[r²SCAN+D3(BJ)] NaCl-type scandium monocarbide: theoretical band gap = 0.00 eV [experiment: band gap 0 eV (a metal, no gap)]
[PBEsol+D3(BJ)] Bi3SbTe6 (Cm), 2D form, 1 layer: theoretical band gap = 0.87 eV
[GGA-PBE] 2H AlCu3 martensite, (100)-oriented surface, 6.4 Å film: theoretical band gap = 0.00 eV
[GLLB-SC] ordered Cd0.5Hg0.5S (P3m1), (11-20)-oriented surface, 8.3 Å film: theoretical band gap = 2.64 eV
[GLLB-SC] Y3TlZnP4 (P-43m): theoretical band gap = 1.93 eV
[GGA-PBEsol] elemental cadmium (Cd) (Cmcm): theoretical band gap = 0.00 eV [experiment: Cd (P63/mmc): band gap 0 eV (a metal, no gap)]
[r²SCAN] A-type Y2O3 (P-3m1), (0001) surface, 17.7 Å film: theoretical band gap = 4.80 eV [experiment: bulk Y2O3 (Ia-3): band gap 5.5 eV]
[PBE0@PBE] ferroelectric lithium metaniobate: theoretical band gap = 6.15 eV [experiment: band gap 4.19 eV (ultraviolet reflectivity)]
[revPBE] Mo3NbTa (R3m), (11-20)-oriented surface, 4.5 Å film: theoretical band gap = 0.00 eV
[r²SCAN] NaLiMg2F6 (Amm2): theoretical band gap = 8.06 eV
[PBE0@PBE] 1T-HfSe2 (P-3m1), sheet, 4 layers: theoretical band gap = 1.79 eV [experiment: bulk HfSe2 (CdI2 type, P-3m1): band gap 1.13 eV (indirect, optical absorption)]
[GGA-PBE] VNbCN (P3m1): theoretical band gap = 0.00 eV
[HSE06@PBE] zinc tin trioxide (ZnSnO3) (C2/m), (100)-oriented surface, 6.3 Å film: theoretical band gap = 2.22 eV [experiment: ZnSnO3 (phase not stated): band gap 3.5 eV (1e+20 carriers per cm³)]
[PW91] ZrGeTe4 (Cmc21): theoretical band gap = 0.35 eV [experiment: band gap 0.5 eV (photoresponse onset)]
[GGA-PBE] L12 GaFe3 (Pm-3m), (111)-oriented surface, 8.3 Å film: theoretical band gap = 0.00 eV
[revPBE] Co4Ir (C2/m), (100)-oriented surface, 3.6 Å film: theoretical band gap = 0.00 eV